| crystal | symmetry | observed | theory | average volume per atom [Å³/atom] |
|---|---|---|---|---|
| Ac2AuRb3S4 | R-3m | - | r2SCAN | 34.3 |
| La2Hf2O7 (lanthanum hafnate) | P21 | - | HSE06 | 14.3 |
| Au2Hf2N | P-3m1 | - | r2SCAN | 16.5 |
| Sr2SnSiAs4 | C2/c | - | r2SCAN | 27.6 |
| CdF6Si | R-3 | - | r2SCAN | 12.3 |
| C2NaY3 | P63/mmc | - | r2SCAN | 24.1 |
| MnPO4 | Cmcm | - | r2SCAN+U | 10.8 |
| C6Hf5O2Ta2 | R-3m | - | r2SCAN | 12.1 |
| CdAl2SiN4 | Pmn21 | - | HSE06 | 11.1 |
| Ca3Si2O7 (tricalcium disilicate) | P21/c | volume 13.51 Å³/atom (diffraction) | r2SCAN | 13.4 |
| La4IrCu2Si3HCl | P3m1 | - | r2SCAN | 21.2 |
| HgIn4Se3 | Pmn21 | - | r2SCAN+rVV10 | 32.2 |
| Au4Mg2Pd19Ti3 | C2/m | - | r2SCAN | 15.3 |
| CsHf12C3N12 | C2/m | - | PBEsol | 14.9 |
| Ca3MgSe4 | Pm-3m | - | r2SCAN+rVV10 | 24.6 |
| Al7BiCu16Ga8Te32 | P-4 | - | HSEsol | 27.1 |